DFT results

## AlB2-type scandium diboride
AM05 results
V/N: 9.8 A^3/atom
experiment: volume = 10.08 Å³/atom (diffraction)

## magnesium orthosilicate (I-42d, tetragonal)
rigid-ion Morse (force field) results
V/N: 11.6 A^3/atom
experiment: Mg2SiO4 (Pnma): volume = 10.34 Å³/atom (diffraction)

## MgSiPBi (I2_12_12_1, orthorhombic)
DFT-HSE06 results
calculated Eg^dir: 0.833 eV

## strontium trisulfide (P-42_1m, tetragonal)
DFT-r2SCAN results
conduction-band effective mass: 0.65 m₀

## Li3LaAs2 (lithium lanthanum arsenide) (P-3m1, trigonal)
DFT-HSE06 results
calculated electronic band gap: 0.87 eV

## Sc3Rb2CuO6 (scandium rubidium copper oxide) (C2/m, monoclinic)
DFT-HSE06 results
V/N: 14.3 A^3/atom

## Mg-W-Rh compound MgWRh2 (P4/mmm, tetragonal)
optB86b-vdW results
remark: doubtful: it includes the strain energy of another functional's geometry
formation energy per atom: -0.32 eV/atom

## rubidium orthovanadate (P-43m, cubic)
vdW-DF results
Voigt–Reuss–Hill shear modulus: 5.68 GPa
Young's modulus E in the Hill approximation: 16.14 GPa
stiffness matrix element C11: 50.71 GPa
stiffness matrix element C12: 25.70 GPa
stiffness matrix element C44: 3.13 GPa

## Mo-Ir compound MoIr5 (Cmmm, orthorhombic), at a pressure of 4 GPa
DFT-PBEsol results
lowest Γ-point phonon frequency excluding acoustic modes (imaginary reported as negative): 110.9 1/cm

## CaSb2SnO6 (R3)
DFT-PBEsol results
density: 5.274 g/cm3
mean nearest-neighbour distance: 2.055 Å
length of lattice vector a: 5.916 Å
c: 15.53 Å
average of the 6 shortest interatomic distances from the Sn site: 2.102 Å

## TaSi5C4Ge2 (P3m1, trigonal)
HSEsol results
V/N: 13.3 A^3/atom

## Ti-Ni-Pt compound TiNi3Pt (Cm, monoclinic)
EAM (force field) results
Voigt–Reuss–Hill shear modulus: 47.34 GPa
Young's modulus E in the Hill approximation: 129.6 GPa
maximum zone-centre vibrational frequency of the computational cell: 308.8 1/cm
energy relative to the composition-weighted average of TiNi4 and TiPt4 in their I4/m forms: -72.63 meV per atom
Hill-averaged Poisson ratio: 0.369
polycrystalline longitudinal sound velocity: 4.545 km/s

## InGa2Al3Sb6 (indium gallium aluminum antimonide) (P3m1, trigonal), biaxial ε∥ = +1%, (11-20) plane
DFT-r2SCAN results
length of lattice vector a: 4.429 Å
c: 21.79 Å
density: 4.819 g/cm3
mean nearest-neighbour distance: 2.692 Å
d_min(Ga–first shell): 2.677 Å
longest Ga bond length in the first coordination shell: 2.706 Å

## Zn2SSe (P3m1, trigonal), +2.25% [0001] uniaxial strain
DFT-r2SCAN results
V/N: 21.4 A^3/atom

## orthorhombic beryllium silicon nitride, at a pressure of 10 GPa
DFT-PBEsol results
lowest Γ-point phonon frequency excluding acoustic modes (imaginary reported as negative): 287.0 1/cm
relative permittivity εr (electronic contribution, averaged over directions): 4.573
directionally averaged long-wavelength refractive index: 2.139

## KCaI2Br (Cmcm, orthorhombic)
DFT-PBEsol results
hole eff. mass (directional harmonic avg.): 0.966 m₀
Voigt–Reuss–Hill shear modulus: 9.00 GPa
Young's modulus E in the Hill approximation: 23.10 GPa
maximum zone-centre vibrational frequency of the computational cell: 200.7 1/cm
energy relative to the composition-weighted average of KCaBr3 and KCaI3 in their Cmcm forms: -4.033 meV per atom
Hill-averaged Poisson ratio: 0.283